PBE run on PrNi2Pb2 (P4/nmm) finished: unit-cell parameter a = 4.605 Å, lattice parameter c = 10.28 Å
LDA run on Ag4AsI (I4/mmm) finished: mean atomic volume = 21 Å³/atom
PBEsol run on ordered Hf0.25Ti0.75O2 (P2/m) finished: theoretical min. direct gap = 1.962 eV
PBEsol run on titanium aluminum carbide 312 MAX phase finished: mean atomic volume = 12 Å³/atom
PET-MAD-S 1.6 (machine-learned potential) run on cesium tungsten thallium fluoride (Cs2WTlF6) (Fm-3m) finished: ΔHf = -2.4 eV per atom
LDA run on BiSbSTe2, 2D form finished: theoretical Eg = 0.8 eV
optB86b-vdW run on W3Mn3B4 (Amm2) finished: magnetic moment per atom = 0.5 μB/atom
PBEsol run on Si5C3Ge2 (I-4m2), under biaxial strain of -1.6% in the (001) plane finished: unit-cell parameter a = 3.260 Å, lattice parameter c = 25.45 Å, mass density = 3.950 g cm⁻³, mean nearest-neighbor separation = 2.000 Å, smallest first-neighbour distance of germanium = 2.321 Å, longest Ge–X distance (X = first-shell neighbor) = 2.323 Å
GFN1-xTB (tight binding) run on Ge3C (R3m) (remark: without LO-TO splitting) finished: highest optical phonon frequency at Γ = 509 1/cm
PBEsol run on Be3ZnO3Se (Pm), uniaxial [100] strain of -1.5% finished: theoretical Eg = 0.4 eV
PBE run on tantalum pentoxide (Cmmm) finished: theoretical min. direct gap = 2.782 eV [experiment: Ta2O5 (Amm2): band gap = 4.0 eV (powder, diffuse reflectance)]
PET-OMAD-S (machine-learned potential) run on RbLiH2 (P4/mmm) finished: mean atomic volume = 19 Å³/atom